orthorhombic V₁₁Pt in Immm, orthorhombic by r²SCAN -> cell length a 4.272 Å, lattice parameter b 5.980 Å, c-axis lattice parameter 12.49 Å, mass per unit volume 7.859 g/cm^3, average nearest-neighbor distance 2.520 Å, shortest nearest-neighbor distance 2.496 Å
orthorhombic ordered Sn₀.₇₅Ge₀.₂₅Se in Pmn2₁, orthorhombic, As(Se) defect (site 2 of 3), 1 out of 16 by r²SCAN -> cell length a 11.89 Å, lattice parameter b 5.955 Å, c-axis lattice parameter 5.970 Å, mean distance between the dopant and its 6 nearest neighbours 2.900 Å, per-atom volume change ΔV/V_0 -5.045 %
rhombohedral LaScBi₂O₆ in R3, rhombohedral, Cd(Bi) defect (site 2 of 2), 1 out of 6 by r²SCAN -> cell length a 5.932 Å, c-axis lattice parameter 14.92 Å, mean distance between the dopant and its 6 nearest neighbours 2.393 Å, per-atom volume change ΔV/V_0 -2.899 %
monoclinic Sr₂PdAg in P2₁/m, monoclinic by r²SCAN -> cell length a 6.253 Å, lattice parameter b 4.626 Å, c-axis lattice parameter 8.639 Å
β-MgMoO4 in C2/m, Ga substituting for Mg (site 1 of 2), 1 in 8 by r²SCAN -> cell length a 10.29 Å, lattice parameter b 9.197 Å, c-axis lattice parameter 7.049 Å, mean distance between the dopant and its 6 nearest neighbours 1.997 Å, per-atom volume change ΔV/V_0 -1.135 %
monoclinic Sb₄S₂SeTe₃ in Cm, monoclinic by rVV10 -> cell length a 19.68 Å, lattice parameter b 4.207 Å, c-axis lattice parameter 7.325 Å, mass per unit volume 5.589 g/cm^3, average nearest-neighbor distance 2.897 Å, lattice angle β of the conventional cell 97.21 degrees
orthorhombic BaCu₃O₄ in Cmmm, orthorhombic, Se(Cu) defect (site 2 of 2), 1 out of 12 by r²SCAN -> cell length a 5.571 Å, lattice parameter b 11.05 Å, c-axis lattice parameter 3.935 Å, mean distance between the dopant and its 4 nearest neighbours 2.057 Å, per-atom volume change ΔV/V_0 1.324 %
2H-YCuO2 in P63/mmc by HSE -> cell length a 3.527 Å, c-axis lattice parameter 11.38 Å [experimental value: a = 3.522, c = 11.42 Å (powder)]
Sc3HfC2S2 in P3m1 by r²SCAN -> cell length a 3.427 Å, c-axis lattice parameter 11.95 Å
SnSiC2 in R3m, Bi substituting for Sn, 1 in 7 by r²SCAN -> cell length a 3.316 Å, c-axis lattice parameter 17.36 Å, mean distance between the dopant and its 3 nearest neighbours 2.221 Å, per-atom volume change ΔV/V_0 0.746 %
cubic TiAl₃, Na(Ti) defect, 1 out of 8 by r²SCAN -> cell length a 3.977 Å, mean distance between the dopant and its 12 nearest neighbours 2.853 Å, per-atom volume change ΔV/V_0 1.560 %
HfTi3Al2 in P-3m1, V substituting for Hf, 1 in 6 by r²SCAN -> cell length a 4.587 Å, c-axis lattice parameter 5.609 Å, mean distance between the dopant and its 14 nearest neighbours 2.941 Å, per-atom volume change ΔV/V_0 -1.314 %
Y3SnTe2 in C2/c, Se substituting for Te (site 2 of 2), 1 in 12 by r²SCAN -> cell length a 7.590 Å, lattice parameter b 13.10 Å, c-axis lattice parameter 7.574 Å, mean distance between the dopant and its 6 nearest neighbours 3.023 Å, per-atom volume change ΔV/V_0 -0.981 %
monoclinic BaBiBO₄ in C2/m, monoclinic by HSE -> cell length a 5.153 Å, lattice parameter b 6.580 Å, c-axis lattice parameter 7.142 Å
tetragonal ordered AlP₀.₈Sb₀.₂ in I4̄, tetragonal by HSE -> cell length a 8.857 Å, c-axis lattice parameter 5.610 Å
monoclinic Li₂Ti₆O₁₃ in C2/m, monoclinic by r²SCAN -> cell length a 15.38 Å, lattice parameter b 3.744 Å, c-axis lattice parameter 9.163 Å [experimental value: a = 15.306, b = 3.747, c = 9.14 Å (powder, on the paper's own axes)]
monoclinic Au₉Sn in C2/m, monoclinic by GGA-PBEsol -> cell length a 9.325 Å, lattice parameter b 4.151 Å, c-axis lattice parameter 9.080 Å, mass per unit volume 17.88 g/cm^3, average nearest-neighbor distance 2.872 Å, lattice angle β of the conventional cell 91.79 degrees
tetragonal Pt₈Au in I4/mmm, tetragonal, Pd(Pt) defect (next to 1 Au and 11 Pt), 1 out of 24 by r²SCAN -> cell length a 8.384 Å, c-axis lattice parameter 3.970 Å, mean distance between the dopant and its 12 nearest neighbours 2.790 Å, per-atom volume change ΔV/V_0 -0.117 %
monoclinic ZrTe₃ in P2₁/m, monoclinic, Br(Te) defect (site 3 of 3), 1 out of 24 by r2SCAN+D3(BJ) -> cell length a 5.906 Å, lattice parameter b 3.930 Å, c-axis lattice parameter 10.19 Å, mean distance between the dopant and its 4 nearest neighbours 3.083 Å, per-atom volume change ΔV/V_0 0.084 %
monoclinic Ag₆Al in C2/m, monoclinic, Au(Ag) defect (next to 11 Ag and 1 Al), 1 out of 24 by r²SCAN -> cell length a 9.109 Å, lattice parameter b 4.114 Å, c-axis lattice parameter 6.397 Å, mean distance between the dopant and its 12 nearest neighbours 2.900 Å, per-atom volume change ΔV/V_0 0.034 %
trigonal Sc₂H₂ClBr₃ in P3m1, trigonal, Te(Br) defect (site 3 of 3), 1 out of 12 by r2SCAN+D3(BJ) -> cell length a 3.553 Å, c-axis lattice parameter 13.84 Å, mean distance between the dopant and its 6 nearest neighbours 2.952 Å, per-atom volume change ΔV/V_0 1.610 %
monoclinic Ni₂VPO₇ in Cm, monoclinic by HSE -> cell length a 6.295 Å, lattice parameter b 8.402 Å, c-axis lattice parameter 4.717 Å
TiSn2S2Se4 in P-3m1, Zr substituting for Ti, 1 in 4 by r2SCAN+D3(BJ) -> cell length a 3.707 Å, c-axis lattice parameter 18.26 Å, mean distance between the dopant and its 6 nearest neighbours 2.677 Å, per-atom volume change ΔV/V_0 1.120 %
monoclinic Cu₂HgSiSe₂Te₂ in C2, monoclinic, Sb(Te) defect, 1 out of 8 by r²SCAN -> cell length a 12.78 Å, lattice parameter b 5.945 Å, c-axis lattice parameter 5.940 Å, mean distance between the dopant and its 4 nearest neighbours 2.588 Å, per-atom volume change ΔV/V_0 -0.070 %
orthorhombic NbCoTe₂ in Cmce, orthorhombic by r2SCAN+D3(BJ) -> cell length a 7.689 Å, lattice parameter b 14.59 Å, c-axis lattice parameter 6.304 Å, mass per unit volume 7.647 g/cm^3, average nearest-neighbor distance 2.535 Å, mean spacing of neighbouring layers 7.294 Å [experimental value: a = 7.84, b = 14.431, c = 6.237 Å (diffraction, on the paper's own axes)]
Ge₃C, (112̄0)-oriented film, roughly 7 Å in thickness, corresponding to a {110} face of the cubic parent by GGA-PBEsol -> cell length a 6.282 Å, lattice parameter b 12.24 Å, average nearest-neighbor distance 2.077 Å, out-of-plane distance between the outermost atoms 6.856 Å
tetragonal AlSnS₂ in I4/mcm, tetragonal by r²SCAN -> cell length a 7.868 Å, c-axis lattice parameter 6.165 Å, mass per unit volume 3.652 g/cm^3, average nearest-neighbor distance 2.461 Å, shortest nearest-neighbor distance 2.285 Å
rhombohedral CsPdF₆ in R3̄m, rhombohedral by r²SCAN -> cell length a 7.940 Å, c-axis lattice parameter 7.871 Å
In4P3As in Pmm2, Ge substituting for As, 1 in 4 by r²SCAN -> cell length a 4.207 Å, lattice parameter b 8.429 Å, c-axis lattice parameter 5.964 Å, mean distance between the dopant and its 4 nearest neighbours 2.591 Å, per-atom volume change ΔV/V_0 0.082 %
tetragonal NaZnSb in P4/nmm, tetragonal, -1.5% biaxial strain in the (001) plane by GGA-PBEsol -> cell length a 4.331 Å, c-axis lattice parameter 7.481 Å [experimental value: unstrained NaZnSb (P4/nmm): a = 4.44, c = 7.49 Å (diffraction)]
orthorhombic Ta₃N₅, Ru(Ta) defect (site 2 of 2), 1 out of 18 by r²SCAN -> cell length a 3.877 Å, lattice parameter b 10.23 Å, c-axis lattice parameter 10.28 Å, mean distance between the dopant and its 6 nearest neighbours 2.064 Å, per-atom volume change ΔV/V_0 -0.374 %
Pd3B in Pnma by r²SCAN -> cell length a 5.484 Å, lattice parameter b 7.626 Å, c-axis lattice parameter 4.862 Å [experimental value: a = 5.46, b = 7.56, c = 4.842 Å (diffraction, on the paper's own axes)]